{"compound": "Ge4Te3Se", "space_group": "#160", "method": "DFT (PBEsol)", "θD^el [K]": 244.8}
{"compound": "B2 MgY", "space_group": "Pm-3m", "system": "(110) surface, 8.1 Å film", "method": "DFT (PBE)", "density of states within about 0.2 eV of the Fermi energy [states/eV per atom]": 1.267}
{"compound": "IrSbS", "space_group": "#31", "system": "(100)-oriented surface, 3.8 Å slab", "method": "HSE06@PBE", "ionization potential (IP) [eV]": 5.24}
{"compound": "Li4GeSiS6", "space_group": "#8", "method": "MACE-MPA-0 (machine-learned potential)", "bulk modulus B0 [GPa]": 33}
{"compound": "bcc Fe", "space_group": "#229", "system": "substitutional Mo atom (Mo_Fe), 1 out of 32", "method": "DFT (r2SCAN)", "remark": "doubtful", "substitution energy [eV]": 0.61}
{"compound": "strontium titanium niobium oxide Sr2TiNbO6", "space_group": "#87", "system": "substitutional La on the Sr site (La_Sr), 1 out of 6", "method": "DFT (PBEsol)", "density of states within about 0.4 eV of the Fermi energy [states/eV per atom]": 0.248}
{"compound": "M'-YTaO4", "space_group": "P2/c", "method": "PBE0@PBE", "computed largest eigenvalue gap in the neighborhood of the Fermi level [eV]": 6.697, "computed occupied-unoccupied gap [eV]": 6.697, "expt.": "optical gap 5.1 eV (at an unstated temperature, from absorption and luminescence, on a powder)"}
{"compound": "MnFePtNi5 intermetallic", "space_group": "#25", "method": "DFT (r2SCAN)", "density of states within about 0.4 eV of the Fermi energy [states/eV per atom]": 0.510, "spin polarization near the Fermi level [%]": -36.77, "maximum site-projected spin moment [μB]": 3.673}
{"compound": "GaTaC2", "space_group": "R3m", "system": "(11-20) surface, 8.6 Å film", "method": "DFT (PBEsol)", "electron affinity (EA) [eV]": 3.74}
{"compound": "MoSiC2", "space_group": "#186", "system": "(11-20)-oriented surface, 6.2 Å slab", "method": "DFT-LDA", "electron work function [eV]": 5.00}
{"compound": "HfSSe", "space_group": "#187", "system": "neutral S vacancy (V_S), relative to the pure elements, supercell of 24 atoms", "method": "SCAN", "remark": "doubtful: it includes the strain energy of another functional's geometry", "formation enthalpy [eV]": 1.65}
{"compound": "Nb4TeS3Se4", "system": "sheet", "method": "DFT (PBE)", "computed energy band gap [eV]": 0.00}
{"compound": "hafnium tin oxide Hf3SnO8", "space_group": "#121", "method": "MACE-MPA-0+D3(BJ) (machine-learned potential)", "highest Γ-point phonon frequency of the simulation cell [1/cm]": 715.3}
{"compound": "tungsten molybdenum silicide WMoSi4", "space_group": "#67", "system": "neutral N at an interstitial site (N_i), relative to the pure elements, supercell of 36 atoms", "method": "PET-OMat-S (machine-learned potential)", "formation enthalpy [eV]": 2.94}
{"compound": "MnFeNi2 intermetallic", "space_group": "#47", "method": "MACE-MPA-0 (machine-learned potential)", "remark": "not the ground state", "shear modulus (VRH average) [GPa]": 88.97, "Young's modulus (Voigt–Reuss–Hill average) [GPa]": 223.6}
{"compound": "Mg2Pt3O8", "space_group": "R-3m", "system": "(0001) surface, 14.5 Å film", "method": "DFT (PBE)", "ionization potential (IP) [eV]": 6.88}
{"compound": "orthorhombic W2C", "system": "neutral C vacancy (V_C), 24 atoms per supercell", "method": "DFT (PBEsol)", "density of states within about 0.4 eV of the Fermi energy [states/eV per atom]": 0.480}
{"compound": "ThAl3", "space_group": "P63/mmc", "system": "neutral C interstitial, 24-atom cell", "method": "DFT (r2SCAN)", "displacement d_max of the most displaced host atom [Å]": 0.125}
{"compound": "MoGeSi", "space_group": "#107", "system": "(100)-oriented surface, 4.9 Å slab", "method": "DFT-LDA", "electron work function [eV]": 5.03}
{"compound": "hcp Tc", "system": "(0001)-oriented surface, 17.6 Å slab", "method": "DFT (PBEsol)", "density of states within about 0.2 eV of the Fermi energy [states/eV per atom]": 0.837}
{"compound": "CdSiS3", "space_group": "P3m1", "system": "sheet, 2 layers", "method": "PBEsol+D3+SOC", "computed energy band gap [eV]": 0.00}
{"compound": "Zr4CAs4", "space_group": "#139", "system": "(100)-oriented surface, 4.6 Å slab", "method": "DFT (PBE)", "electron affinity (EA) [eV]": 3.79}
{"compound": "chromium oxide CrO2", "system": "(100) slab, thickness ~9 Å, S replacing the outermost O atoms", "method": "DFT (PBEsol)", "net spin moment [Bohr magnetons per atom]": 0.67}
{"compound": "MgY2NiCu", "space_group": "Cmmm", "method": "DFT-LDA", "formation energy from the elements [eV per atom]": -0.33}
{"compound": "ZrAs2", "space_group": "Pnma", "method": "DFT (PBEsol)", "average volume per atom [Å3/atom]": 18.7, "expt.": "volume 18.87 Å³/atom (diffraction)"}
{"compound": "lead tin selenide PbSnSe2", "space_group": "#166", "system": "(11-20)-oriented surface, 4.3 Å slab", "method": "PET-OMat-S (machine-learned potential)", "surface energy per unit area [J m-2]": 0.15}
{"compound": "rhombohedral LaGaO3", "space_group": "R-3c", "system": "(11-20) surface, 11.1 Å film", "method": "revPBE+D3(BJ)", "electron affinity (EA) [eV]": 3.06}
{"compound": "ZrVNi4 intermetallic", "space_group": "#12", "system": "(100)-oriented surface, 15.5 Å slab", "method": "DFT (PBEsol)", "electron work function [eV]": 4.82}
{"compound": "c-BP", "system": "(110)-oriented surface, 19.2 Å slab", "method": "hybrid DFT (HSE06)", "ionization potential (IP) [eV]": 5.92}
{"compound": "rammelsbergite (NiAs2)", "space_group": "Pnnm", "system": "Cu substituting for Ni, 1 in 8", "method": "DFT (PBEsol)", "density of states within about 0.4 eV of the Fermi energy [states/eV per atom]": 0.389}
{"compound": "barium aluminum tantalum oxide Ba2AlTaO6", "space_group": "#123", "system": "substitutional Pb on the Al site (Pb_Al), 1 out of 4", "method": "r2SCAN+rVV10", "remark": "doubtful", "computed largest eigenvalue gap in the neighborhood of the Fermi level [eV]": 0.399}
{"compound": "MgZnO2", "space_group": "P3m1", "system": "(11-20) surface, 6.5 Å film", "method": "hybrid DFT (HSE06)", "computed minimum vertical band gap [eV]": 3.868, "expt.": "MgZnO2 (alloy, P63mc): band gap 4.5 eV (film)"}